Crystal, Space group, Case, Functional, Remark, Result, experimental value
Bi2Ti2Sr2OF2, I4/mmm, "(100)-oriented surface, 8.1 Å film", LDA, -, work function 2.3 eV, -
Al4Pd2RuLa, R-3m, "neutral native aluminum interstitial, 32-atom cell", optB88-vdW, -, density of states within about 0.4 eV of the Fermi level 0.426 states/eV per atom, -
Y8GeAs3Te3, R-3m, -, LDA, -, density of states within about 0.4 eV of the Fermi level 0.463 states/eV per atom, -
Cu2InGaSe2Te2, C2, "(100) surface, 11.8 Å film", r2SCAN, -, calculated band gap 1.1 eV, -
CuPd2Mg, -, "(110) surface slab, about 11 Å thick, with Mn for the outermost Cu", HSE06, -, density of states within about 0.2 eV of the Fermi level 0.236 states/eV per atom; largest spin moment on one atom 4.502 μB, -
Cu2Pt, P-3m1, "(11-20)-oriented surface, 6.7 Å film", EV93, -, work function 4.0 eV, -
PdSr2Ge2, C2/m, "(010)-oriented surface, 8.8 Å film", r2SCAN, -, work function 2.9 eV, -
o-SiP2, Pnma, -, r2SCAN+D3(BJ), -, calculated band gap 1.5 eV, "optical gap = 2.06 eV (5.5 K, A-exciton photoluminescence)"
Sn3S4Se2, C2/m, -, rev-vdW-DF2, doubtful, hole mass (harmonic mean over directions) 0.480 m_e, -
SnGe11, Cm, "antimony replacing tin, 1 in 4", PBEsol, -, density of states within about 0.4 eV of the Fermi level 0.149 states/eV per atom, -
Ni2B, Pnma, "neutral oxygen interstitial, 24-atom cell", r2SCAN+rVV10, -, density of states within about 0.4 eV of the Fermi level 0.467 states/eV per atom, -
Be2LiNaP2, P-3m1, "(11-20)-oriented surface, 3.6 Å film", MS1, -, surface energy 0.7 J/m², -
CuNiRhTa, I-4m2, -, WC, doubtful: it includes the strain energy of another functional's geometry, formation energy -0.4 eV per atom, -
Al2Ga2SrBa, P4mm, "lithium replacing gallium (site 1 of 2), 1 in 8", HISS+SOC, -, density of states within about 0.4 eV of the Fermi level 0.316 states/eV per atom, -
LiNbO3-type ZnTiO3, R3c, "Cu substituting for Zn, 1 in 8", HSE06, doubtful, calculated widest gap near the Fermi level 3.401 eV, undoped ZnTiO3 (R-3): band gap = 3.1 eV
CaTi2N3, Immm, "(010) surface, 10.3 Å film", r2SCAN, -, mean distance to the nearest neighbour 2.053 Å; distance between the film's outermost nuclei 8.422 Å; shortest distance between two atoms 1.891 Å, -
MnTl2Cl2Br4, I4/mmm, "(101)-oriented surface, 22.8 Å film", r2SCAN+rVV10, -, electron affinity 6.1 eV, -
Pd6Zn2B, Fm-3m, -, PBEsol, -, bulk modulus 181 GPa, -
AsTe2, P-3m1, "(10-10)-oriented surface, 14.3 Å film", HLE17, doubtful, density of states within about 0.2 eV of the Fermi level 0.553 states/eV per atom, -
W2S3Te, Cm, "sheet, 2 layers", r2SCAN+D3(BJ), -, cleavage energy 0.5 J/m², -
CuSr, Pnma, "hafnium replacing strontium (7-fold site), 1 in 16", r2SCAN, -, substitution energy 1.4 eV, -
CrAl3, -, "(0001) film, about 9 Å thick", PBEsol+DMFT, -, largest lasting moment of a d shell in the paramagnet 2.497 μB; largest instantaneous moment of a d shell 3.030 μB, -
Cd4CsP3, P4/mmm, "neutral vacant phosphorus site (4-fold site), 32-atom cell", HSE06, -, calculated gap between filled and empty levels 0.000 eV; largest spin moment on one atom 0.097 μB, -
NbRbCsCl4Br2, I-4m2, -, PET-OMat-S (machine-learned potential), -, volume 34 Å³ per atom, -